First-principles data

PBEsol gives the HfNi2B2 (100) surface [#139] (6.8 Å film) a density of states within about 0.2 eV of the Fermi level of 0.998 states/eV per atom.
PBEsol gives the ScAuCuGa (110) surface [#216] (11.2 Å film) a surface energy of 1.34 J/m2.
r2SCAN gives Sr2Ag2Ga [C2/c] an energy of formation of -0.33 eV/atom.
r2SCAN predicts that lead at the magnesium position in Ca2MgPt4Al3 [#115] (1 in 4) has a substitution energy of 1.34 eV.
HSE06 predicts that a neutral scandium vacancy (site 1 of 3) in Sc3InGa2N6 [#38] (24-atom cell, from the pure elements) (remark: doubtful: it includes the strain energy of another functional's geometry) has a defect formation energy of 10.82 eV.
PBEsol predicts that a neutral Pt interstitial in PtBi2 [P-3m1] (27-atom cell) has a largest shift of a host atom of 0.136 Å.
PET-OMat-S+D3(BJ) (machine-learned potential) predicts that ScSiTe3 [#162] (remark: without LO-TO splitting) has a top optical phonon of 500 cm-1.
r2SCAN predicts that the (11-20) surface of Rh2Zn4GeSi [P-6m2] (8.1 Å film) (remark: doubtful: the cells may differ in a second way, such as a distortion that only some of them made, so their differences needn't come from the stated change) has a surface energy of 1.29 J/m2.
r2SCAN gives YbNi4P2 [#136] a lattice constant a of 7.043 Å, a lattice constant c of 3.537 Å, a density of 8.892 g/cm³, a mean distance to the nearest neighbour of 2.348 Å and a shortest distance between two atoms of 2.277 Å. Measurements on YbNi4P2 (P42/mnm) find a = 7.056, c = 3.588 Å (tetragonal ZrFe4Si2 type, 300 K, powder X-ray diffraction).
r2SCAN predicts that scandium at the titanium position (next to 2 Ir and 6 Ru) in Ti6Ru5Ir [#71] (1 in 12) has a substitution energy of 0.02 eV.
SCAN+rVV10 gives Ag2AuVSe4 [#111] (remark: doubtful: the cell and its end members may not have kept one structure) an energy of mixing from Au3VSe4 and Ag3VSe4 in the P-43m structure of -0.372 meV/atom.
r2SCAN gives a neutral gold vacancy (5-fold site) in La2Au3AgAl4 [#115] (30-atom cell) a mean outward shift of the defect site's first shell of neighbours of -0.036 Å and a largest shift of a host atom of 0.068 Å.